As measured, undoped La4 O12 Ti3 (R-3) has a band gap of 3.95 eV (powder, diffuse reflectance onset). rMS-RPBEl gives a gold dopant on a titanium site (site 1 of 2) in La4 O12 Ti3 (R-3, No. 148) (on 1 of 6 sublattice sites) (remark: doubtful) a calculated widest gap near the Fermi level of 0.752 eV.

DD-PBE0 predicts that a nitrogen dopant on an oxygen site (site 3 of 8) in ordered YTa₀.₅Nb₀.₅O₄ (P1, No. 1) (on 1 of 24 sublattice sites) (remark: doubtful) has a calculated widest gap near the Fermi level of 3.238 eV.

LDA+U gives beta-SeO2 (Pmc21) a calculated widest gap near the Fermi level of 3.419 eV and a calculated gap between filled and empty levels of 3.419 eV.

LC-ωPBE predicts that Sn substituting for Ca in titanite-type CaGe2O5 (C2/c) (1 in 4) has a calculated widest gap near the Fermi level of 8.384 eV and a calculated gap between filled and empty levels of 8.384 eV.